Simulation summary

formula; symmetry; case; theory; remark; calculated E_gap [eV]; experimental value
ZnCl2; P42/mnm; -; HSE06@PBE; -; 4.35; -
Hg2SSe; P-4m2; on the lattice of Cd2SSe; HSEsol; -; 0.00; -
GaF3; R-3c; on the lattice of AlF3; PBEsol; -; 4.96; unstrained GaF3 (R-3c): band gap = 9.8 eV
Ta2Cr3NbC6; Pmmm; -0.75% axial strain in the [010] direction; LDA; -; 0.00; -
Pb8S3Se5; Pm; (001) biaxial strain, ε = +1.6%; HSE06; -; 0.95; -
t-LaNbO4; -; at 9 gigapascals; r²SCANh; doubtful: the step to a band edge, which was taken from another method's bands, may not hold here; 5.47; LaNbO4 (monoclinic fergusonite, C2/c) at ambient pressure: band gap = 4.35 eV (powder, UV-vis diffuse reflectance)
TiO2; P42/nmc; -; r²SCAN0; -; 5.02; TiO2 (TiO2(B)): band gap = 3.0 eV (n-type)
InGaAlN3; P3m1; -; GW (G0W0@PBE); -; 1.27; -
HfZrTi2O8; Pm; uniaxial ε_[010] = +1.5%, ε⊥ = 0; HSE06+D3(BJ); -; 4.22; -
Hf2GeSiO8; I-4; -; HSE06@PBE; -; 6.57; -
BePb2S2Se; P3m1; on the lattice of BeCd2S2Se; WC; doubtful: the gap is so narrow that the bands may be crossed or inverted; 0.03; -
phenacite-type Ge3N4; -; P63/m before relaxation; PBE; -; 2.16; -